Calculated properties

AcCoNi<sub>2</sub> [R-3m] | r2SCAN | calculated energy gap 0.00 eV
TaNb<sub>3</sub>N<sub>6</sub> [Pmc2<sub>1</sub>] | HSE06 | calculated energy gap 0.00 eV
PtGeS<sub>3</sub> [Pnma] | HSE06 | calculated energy gap 0.60 eV
cesium metaphosphate [Pnma] | r²SCAN0 | calculated energy gap 7.78 eV
VCoP2 [P-3m1], no spin | r2SCAN | calculated energy gap 0.00 eV
bismuth aluminum oxide BiAl₂O₅ [P2₁] | r²SCAN+rVV10 | calculated energy gap 0.55 eV
SrCdAlF<sub>7</sub> [P2<sub>1</sub>/c] | r2SCAN | calculated energy gap 5.91 eV
lithium orthoplumbate [Cmcm] | HSE06 | calculated energy gap 3.00 eV
ZrNiAs<sub>2</sub> [I-42d] | r2SCAN | calculated energy gap 0.00 eV
K2NiF4-type C2S | HSE06 | calculated energy gap 6.12 eV
SrPbAc<sub>2</sub>Ni<sub>2</sub>Ru<sub>2</sub>O<sub>12</sub> [P-1] | HSE06 | calculated energy gap 2.21 eV
Fe<sub>17</sub>Ti<sub>7</sub>O<sub>32</sub> [P1] | r²SCAN+U | calculated energy gap 0.95 eV
SrScAlTiO6 [P21/c] | HSE06 | calculated energy gap 5.92 eV
MnRuO<sub>3</sub>(SO<sub>4</sub>) [P-1] | HSE06+D3 | calculated energy gap 0.80 eV
GeSbSe4 [P-1] | r²SCAN+rVV10 | calculated energy gap 0.92 eV
Na<sub>2</sub>CoRh<sub>4</sub>B<sub>4</sub> [Fmmm] | r2SCAN | calculated energy gap 0.00 eV
Th2HfO6 [P2/c] | r2SCAN | calculated energy gap 5.14 eV
Ti<sub>2</sub>RuO<sub>6</sub> [P2<sub>1</sub>/c] | LAK | calculated energy gap 0.56 eV
Zr<sub>2</sub>AlSb<sub>2</sub> [P1] | r²SCAN+rVV10 | calculated energy gap 0.00 eV
Mn<sub>2</sub>WO<sub>4</sub> [Fd-3m] | r²SCAN+U | calculated energy gap 1.35 eV
Y2PtP2S [P-1] | r²SCAN+rVV10 | calculated energy gap 0.00 eV
beta1-NiZn [P4/mmm] | r²SCAN+rVV10 | calculated energy gap 0.00 eV
CsCl-type PdBe | PBEsol | calculated energy gap 0.00 eV
strontium telluride [Cmcm] | r²SCAN+rVV10 | calculated energy gap 1.73 eV; vs experimental value: SrTe (Fm-3m): smallest direct gap 3.6 eV (optical spectroscopy)